Compound & Symmetry & System & experimental value & Theory & Remark & Result \\
\hline
Ru$_{4}$Ni & Immm, no. 71 & (001) slab, thickness t = 19.6 Å & - & v2-sregTM & - & electronic density of states near the Fermi level (within about 0.2 eV) 1.034 states/eV per atom \\
rock salt SrO & Fm-3m, no. 225 & - & band gap 5.7 eV & TASK & - & calculated maximum gap around the Fermi energy 4.985 eV; calculated HOMO-LUMO energy gap ΔE$_{HL}$ 4.985 eV \\
AgGaP2S6 & C2 & - & - & PBEsol+D3(BJ) & - & m$_{h}$* (harmonic average over directions) 0.844 m₀ \\
LaO2 & C2/m & (010) surface, 8.2 Å film & - & LDA & - & E$_{vac}$ − E$_{CBM}$ 1.26 eV \\
SrLa2InN & P4/mmm & neutral La-on-Sr antisite, 30-atom cell & - & optB88-vdW & - & electronic density of states near the Fermi level (within about 0.4 eV) 0.606 states/eV per atom \\
CuAuSn & F-43m, no. 216 & - & - & HSE06 & doubtful: it includes the strain energy of another functional's geometry & E$_{form}$ -0.03 eV/atom \\
SnCd$_{3}$TeSe$_{3}$ & Fmm2, no. 42 & - & - & PET-OMAD-S (machine-learned potential) & - & volume 24.4 Å^3/atom \\
RaFAt & P4/nmm & Cl substituting for F, 1 in 8 & - & r2SCAN & - & calculated maximum gap around the Fermi energy 3.693 eV; calculated HOMO-LUMO energy gap ΔE$_{HL}$ 3.693 eV \\
Ca$_{3}$IrIn$_{3}$Ge$_{2}$ & P-62m, no. 189 & - & - & PBEsol & - & lowest zone-centre optic mode frequency (negative when imaginary) 86.39 cm^-1 \\
D019 Ti$_{3}$In & P6$_{3}$/mmc, no. 194 & point defect Cu$_\text{In}$, Cu doping level: 16.7% & - & r2SCAN & - & electronic density of states near the Fermi level (within about 0.4 eV) 1.217 states/eV per atom \\
LaNi$_{2}$SbN & Cmcm, no. 63 & (100) slab, thickness t = 5.6 Å & - & BLYP & - & E$_{surf}$ 1.10 J/m² \\
tetragonal WO$_{3}$ & P4/ncc, no. 130 & point defect Pt$_\text{W}$, 1 in every 8 substituted & - & PBEsol & - & total spin magnetic moment of the cell 2 μ_B; highest spin magnetic moment among all atomic sites 0.495 μ_B \\
Y$_{3}$AgZn$_{2}$ & P4/mmm, no. 123 & (101) slab, thickness t = 6.7 Å & - & MS-B86bl & - & E$_{vac}$ − E$_{F}$ 3.22 eV \\
Fe4PtPd2Ni3 & P4mm & (110) surface, 3.7 Å film & - & r2SCAN & - & E$_{vac}$ − E$_{F}$ 4.70 eV \\
RhNi5In3Sn3 & Pmm2 & Ga substituting for Sn (next to 3 In, 4 Ni and 2 Rh), 1 in 6 & - & r2SCAN & - & substitutional energy -0.19 eV \\
Sn$_{4}$SeS$_{4}$ & I4/m, no. 87 & - & - & HSE06 & - & electronic density of states near the Fermi level (within about 0.4 eV) 0.325 states/eV per atom \\
ordered In$_{0.2}$Ga$_{0.8}$As & I-4m2, no. 119 & (100) slab, thickness t = 8.1 Å & - & HSE06 & - & ionisation energy 5.30 eV \\
KAg$_{2}$FeV$_{2}$O$_{8}$ & P-3, no. 147 & point defect K$_\text{Ag}$[0], 42-atom supercell & - & r2SCAN & not the ground state & total spin magnetic moment of the cell 15 μ_B; highest spin magnetic moment among all atomic sites 4.028 μ_B \\
HCuTlSeO5 & P21/m & Pb substituting for Tl, 1 in 4 & - & HISS & not the ground state & calculated HOMO-LUMO energy gap ΔE$_{HL}$ 0.422 eV; total spin magnetic moment of the cell 3 μ_B; highest spin magnetic moment among all atomic sites 0.817 μ_B \\
ordered W$_{0.75}$Mo$_{0.25}$N & Pmn2$_{1}$, no. 31 & - & - & r2SCAN & - & electronic density of states near the Fermi level (within about 0.4 eV) 0.507 states/eV per atom \\
CaAg$_{2}$S$_{2}$ & P-3m1, no. 164 & (11-20) slab, thickness t = 6.2 Å & - & HISS & - & calculated minimum direct energy gap 2.414 eV \\
CdZn$_{3}$S$_{2}$Te$_{2}$ & Cm, no. 8 & point defect Ga$_\text{Zn}$ (site 6 of 6), 1 in every 12 substituted & - & PBEsol+D3 & doubtful: the moment doesn't fit the electron count, so bands are partly filled on this k-mesh & total spin magnetic moment of the cell 0.555 μ_B; highest spin magnetic moment among all atomic sites 0.164 μ_B \\
InAl$_{7}$P$_{3}$As$_{5}$ & Cm, no. 8 & - & - & HSE06 & - & calculated maximum gap around the Fermi energy 2.087 eV; calculated HOMO-LUMO energy gap ΔE$_{HL}$ 2.087 eV \\
BeGePAs & I2$_{1}$2$_{1}$2$_{1}$, no. 24 & point defect V$_\text{P}$[0], 64-atom supercell & - & SOGGA & - & calculated maximum gap around the Fermi energy 0.223 eV; calculated HOMO-LUMO energy gap ΔE$_{HL}$ 0.000 eV \\
BaCd & Pm-3m, no. 221 & (110) slab, thickness t = 11.7 Å & - & PBEsol & - & E$_{vac}$ − E$_{F}$ 2.60 eV \\
Na$_{2}$AlBS$_{4}$ & C2, no. 5 & - & - & HSE06 & - & calculated E$_{gap}$ 4.80 eV \\
Ni$_{5}$SnAs$_{2}$ & Immm, no. 71 & - & - & PET-OMat-S (machine-learned potential) & - & compression modulus 146 GPa \\
NbWGe$_{4}$ & C2/m, no. 12 & (110) slab, thickness t = 12.4 Å & - & WC & - & electronic density of states near the Fermi level (within about 0.2 eV) 0.482 states/eV per atom \\
Hf$_{4}$SnSe$_{9}$Te & Cm, no. 8 & - & - & r2SCAN+D3(BJ) & - & E$_{form}$ -1.25 eV/atom \\
HgCrF$_{6}$ & R-3, no. 148 & point defect Ar$_\text{i}$[0], 32-atom supercell & - & r2SCAN+rVV10 & - & total spin magnetic moment of the cell 8 μ_B; highest spin magnetic moment among all atomic sites 1.698 μ_B \\
Zr$_{3}$C & - & (11-20)-cut slab, approx. thickness 8 Å, Ti instead of the outermost Zr & - & PBEsol & - & E$_{vac}$ − E$_{F}$ 3.44 eV \\
ordered Zr$_{0.8}$Ti$_{0.2}$C & I4/mmm, no. 139 & (110) slab, thickness t = 9.2 Å & - & PET-OMat-S (machine-learned potential) & - & E$_{surf}$ 1.50 J/m² \\